Calculated properties

Q: What does MACE-MPA-0 (machine-learned potential) give for Pt2PdGa (No. 69)?
A: The volume per atom is 15.3 Å^3/atom.

Q: What does r2SCAN+D3(BJ)-ATM+SOC give for Pt8Cu (No. 139)?
A: The volume per atom is 14.8 Å^3/atom.

Q: What does PET-OMAD-S (machine-learned potential) give for InGa5Bi6 (No. 156) (-1% (0001) biaxial strain)?
A: The volume per atom is 32.3 Å^3/atom.

Q: What does LDA give for SbAlPAs (No. 115)?
A: The volume per atom is 25.3 Å^3/atom.

Q: What does MACE-MPA-0 (machine-learned potential) give for NbPt3 (No. 221)?
A: The volume per atom is 16.0 Å^3/atom.
Experiment gives NbPt3 (P21/m) a volume of 15.35 Å³/atom (diffraction).

Q: What does MACE-MPA-0+D3(BJ) (machine-learned potential) give for K3NaSe4O10 (No. 6)?
A: The volume per atom is 18.5 Å^3/atom.

Task: estimate the N12 result for BaSiF6 (Fm-3m).
Answer: volume per atom 19.2 Å^3/atom
Experiment gives BaSiF6 (R-3m) a volume of 13.08 Å³/atom (diffraction).

Q: What does MACE-MPA-0 (machine-learned potential) give for Ru2Pt (No. 71)?
A: The volume per atom is 14.5 Å^3/atom.

Task: estimate the r2SCAN result for ScInN2 (P3m1).
Answer: volume per atom 15.0 Å^3/atom

Task: estimate the r2SCAN result for Ga2Al3N3P2 (No. 160) (external pressure of 5 GPa).
Answer: volume per atom 13.7 Å^3/atom

Q: What does PET-MAD-S 1.6 (machine-learned potential) give for In6AlAs6Sb (R3m) (at 2 GPa)?
A: The volume per atom is 27.5 Å^3/atom.

Task: estimate the LDA result for AlN (Fm-3m).
Answer: volume per atom 8.0 Å^3/atom
When AlN (P63mc) is measured, the volume is 10.43 Å³/atom (diffraction).

Q: What does AM05 give for scheelite-type hafnium silicate?
A: The volume per atom is 9.6 Å^3/atom.
In experiments on HfSiO4 (I41/amd), the volume is 10.73 Å³/atom (diffraction).

Task: estimate the LDA+U result for Mg4ZnS3Se2 (No. 160) (-0.5% (0001) biaxial strain).
Answer: volume per atom 22.3 Å^3/atom

Q: What does HSE06 give for BaSrSnS4 (No. 40)?
A: The volume per atom is 29.1 Å^3/atom.

Q: What does PBEsol give for Mg3La (P63/mmc)?
A: The volume per atom is 26.6 Å^3/atom.
Measurements on Mg3La (Fm-3m) find a volume of 26.29 Å³/atom (diffraction).